Calculated properties

Task: estimate the r2SCANh result for Li2CoCl4 in Cmmm (+1% uniaxial strain along [010]).
Answer: net magnetization 0.4 μB/atom
In experiments on unstrained Li2CoCl4 (Cmmm), the saturation moment per atom is 0.34 μB (powder, in a saturating field, 2.5 K, SQUID magnetisation at 70 kOe).

Task: estimate the PBE+U result for Cr1 O3 V1 in R32 (+1% biaxial strain in the (0001) plane).
Answer: net magnetization 0.0 μB/atom

Task: estimate the DFT (PBEsol) result for Mn1 Rb1 Te2 in I-4m2 (+1% biaxial strain in the (100) plane).
Answer: net magnetization 1.0 μB/atom

Q: What does r2SCAN+rVV10 give for Bi1 Fe2 O6 Sc1 in R3 (remark: not the ground state)?
A: The net magnetization is 1.0 μB/atom.